| Crystal | Space group | Case | Functional | Remark | Result | expt. |
|---|---|---|---|---|---|---|
| AgNbWAl9 | Fmm2 | - | PET-OMAD-S (machine-learned potential) | - | ΔEf -0.15 eV per atom | - |
| KSe4S4 | I-4 | - | PBEsol | doubtful: it relaxed to a cell whose proportions differ from the given one's by over 8% | near-Fermi-level density of states (DOS, window half-width ≈ 0.4 eV) 0.437 states/eV per atom; maximum phonon frequency at Γ (simulation cell) 461.4 1/cm; ΔH_mix relative to KS8 (I-4m2) and KSe8 (I-4m2) 23.91 meV atom⁻¹ | - |
| Zr3Mo | Immm, orthorhombic | - | PET-MAD-S 1.6 (machine-learned potential) | - | ΔEf -0.02 eV per atom | - |
| HP-Bi2O3 | P31c, trigonal | (10-10) plane strained biaxially by +1.6%, remaining dimensions unchanged | r2SCANh+SOC | - | computed minimum direct band gap 2.730 eV; strain energy Es 2.377 meV atom⁻¹; avg. in-plane stress (+ = tension) 1.364 GPa | unstrained Bi2O3 (β, tetragonal, P-421c): band gap = 2.58 eV |
| BaSrMgAs2 | Cmc2_1, orthorhombic | at a pressure of 1.5 GPa | SG4 | - | V/N 28.6 A^3/atom | - |
| CsNa2InCl6 | R3, rhombohedral | - | HSE06 | without LO-TO splitting | top zone-centre optical mode 268 1/cm | - |
| CsAuO2 | C2/m, monoclinic | - | optB86b-vdW | - | computed minimum direct band gap 1.109 eV | - |
| cubic ZrN | - | (111) plane strained biaxially by +3%, remaining dimensions unchanged | r²SCAN | - | electron-phonon resistivity at 300 K 20.0 μΩ·cm | unstrained ZrN (NaCl type, Fm-3m): resistivity = 13.6 μΩ cm (298 K) |
| Cs3RbPd2Te4 | C2, monoclinic | - | SCAN | - | computed VBM–CBM gap 0.94 eV | - |
| KRh2P2 | I4/mmm, tetragonal | - | r²SCAN | - | V/N 20.0 A^3/atom | volume = 19.59 Å³/atom (diffraction) |
| ordered GeTe0.25Se1.75 | P3m1, trigonal | - | LDA | - | V/N 22.5 A^3/atom | - |
| LaOBr | P4/nmm | - | GW (G₀W₀@r2SCAN) | - | computed minimum direct band gap 6.907 eV | optical gap = 5.35 eV (powder, diffuse reflectance edge) |
| CaMgAu2 | P4/mmm, tetragonal | - | PET-OMat-S (machine-learned potential) | - | bulk modulus B 61 GPa | - |
| rock-salt InAs | - | [110] axis strained uniaxially by -3% | PBEsol | doubtful | strain energy Es 5.102 meV atom⁻¹ | - |
| ordered Mg0.2Zn0.8O | R-3m, rhombohedral | - | r²SCAN | - | computed minimum direct band gap 2.084 eV | Mg0.2Zn0.8O (alloy, Fm-3m): smallest direct gap = 4.73 eV (film, abstract says band gap) |
| Tl2SiCl6 | Fm-3m, cubic | - | PET-OMat-S (machine-learned potential) | - | longitudinal sound velocity vl (polycrystalline) 2.213 km s⁻¹; transverse elastic wave velocity in the polycrystal 1.153 km s⁻¹; Debye temperature from elastic constants 127.5 K | - |